A neutral W vacancy in Ti4WAl2C3 [R3m] (40-atom cell, from the pure elements) was studied in r²SCAN+SOC (remark: doubtful: it includes the strain energy of another functional's geometry), where its formation energy equals 2.6 eV.
Within r2SCAN, a neutral vacancy on the Hf sublattice (V_Hf) (12-fold site) in Hf₄Co₇Ge₃Si₃ [#160] (34-atom cell) is found to have a density of states within about 0.4 eV of the Fermi level of 0.425 states/eV per atom.
Within r²SCAN+rVV10, In substituting for Mo (site 4 of 4) in Mo4S7Te [P3m1] (1 in 12) is found to have a calculated gap between filled and empty levels of 0.000 eV.
Sr₃Ga₂Al₂ [#12] was studied in r²SCAN+rVV10, where its density of states within about 0.4 eV of the Fermi level equals 0.539 states/eV per atom.
Within PBEsol, Zn₄InPbSi₂As₈ [#38] is found to have a volume of 23 Å³/atom.
A neutral vacancy on the S sublattice (V_S) (site 6 of 6) in Ag₉BS₆ [#1] (32-atom cell) was studied in MS0, where its calculated widest gap near the Fermi level equals 0.968 eV and its calculated gap between filled and empty levels equals 0.968 eV.
The (112̄0) facet of MgHgI₂ [#166] (10.2 Å film) was studied in PBEsol, where its surface energy equals 0.1 J/m2.
A neutral Sc vacancy in ScPdZn4 [F-43m] (24-atom cell) was studied in HSE12s (remark: doubtful), where its density of states within about 0.4 eV of the Fermi level equals 0.333 states/eV per atom.
GeAs₅ [#12] was studied in PBEsol+D3(BJ), where its calculated band gap equals 0.0 eV.
The (112̄0) facet of MgHg₃Te₄ [#160] (11.5 Å film) was studied in HSE06, where its calculated smallest direct gap equals 1.363 eV.
Within HSE06, the (110) facet of In₂AsSb [#26] (11.6 Å film) is found to have a calculated band gap of 1.1 eV. Experiment gives InAs0.50Sb0.50 (alloy, zinc blende, F-43m) a band gap of 0.11 eV (film, 5 K, magneto-infrared transmission).
CaGa₂P₂O₇ [#155] was studied in HSE06, where its volume equals 15 Å³/atom.
Ga₂Al₃PAs₄ [#44] was studied in PBEsol, where its calculated widest gap near the Fermi level equals 1.243 eV and its calculated gap between filled and empty levels equals 1.243 eV.
Within PBE0-1/3, MgCd₃O₄ [#65] is found to have a calculated widest gap near the Fermi level of 2.777 eV and a calculated gap between filled and empty levels of 2.777 eV.
A neutral O interstitial in ZnGa2SnN4 [I-4] (40-atom cell, from the pure elements) was studied in r²SCAN+D3(BJ), where its formation energy equals 1.4 eV.
A neutral W-on-Se antisite (W_Se) (site 1 of 7) in TaW₃SSe₇ [#8] (24-atom cell) was studied in GFN1-xTB (tight binding), where its density of states within about 0.4 eV of the Fermi level equals 0.359 states/eV per atom.
Within PBEsol, YAlNb2O8 [C2] is found to have a static dielectric constant of 31.
Within PBEsol+DMFT, Pt₃Ni₇ [#25] is found to have a largest lasting moment of a d shell in the paramagnet of 0.390 μB, a largest instantaneous moment of a d shell of 1.063 μB and a mass enhancement of the quasiparticles of 2.144.
Within SevenNet-l3i5 (machine-learned potential), the (110) facet of ZrCo₂Al [#225] (8.5 Å film) is found to have a surface energy of 1.7 J/m2.
Mg₃PtPd₂ [#123] was studied in vdW-DF-cx, where its density of states within about 0.2 eV of the Fermi level equals 0.269 states/eV per atom.
A neutral vacancy on the O sublattice (V_O) (site 7 of 8) in Mg₇ZnO₈ [#8] (32-atom cell) was studied in r2SCAN, where its calculated widest gap near the Fermi level equals 1.633 eV and its calculated gap between filled and empty levels equals 1.633 eV.
Within HISS, the (101̄0) facet of Mo₂GaC MAX phase (10.5 Å film) (remark: doubtful: it includes the strain energy of another functional's geometry) is found to have a surface energy of 2.9 J/m2.
Within HSEsol, the (101̄1) facet of Mo₆Ni₇ [#166] (12.1 Å film) is found to have a density of states within about 0.2 eV of the Fermi level of 0.754 states/eV per atom.
The (11-20) surface of Mg4IrRhGe2 [P-6m2] (4.3 Å film) was studied in HSE06, where its calculated band gap equals 0.0 eV.
Within MACE-MPA-0+D3(BJ) (machine-learned potential), MgZn₃Bi₂Sb₂N₈ [#1] (remark: doubtful: it relaxed to a cell whose proportions differ from the given one's by over 8%) is found to have a formation energy of 0.1 eV/atom.
Pu₂Rh₂In [#127] was studied in r2SCAN, where its net magnetic moment equals 2.0 μB/atom.
The (101̄1) facet of V₄Cr [#166] (10.3 Å film) was studied in HSEsol, where its work function equals 3.8 eV.
A neutral vacancy on the Pb sublattice (V_Pb) (site 2 of 5) in Pb₄SeTe₃ [#12] (48-atom cell, from the pure elements) was studied in r2SCAN, where its formation energy equals 2.3 eV.
Within PBEsol, a Rh-for-Co substitution (Rh_Co) in Co₂CuSi₂ [#127] (1 in 12) is found to have a density of states within about 0.4 eV of the Fermi level of 0.335 states/eV per atom.
Within r2SCAN, the (110) surface of InSn2Se4 [I-42d] (10.4 Å film) is found to have a surface energy of 0.4 J/m2.
Within r²SCAN+D3(BJ), Hf2Se3Te [P3m1] is found to have a density of states within about 0.4 eV of the Fermi level of 0.165 states/eV per atom.
Ag2Au6Sn [Immm] was studied in HSE06, where its calculated band gap equals 0.0 eV.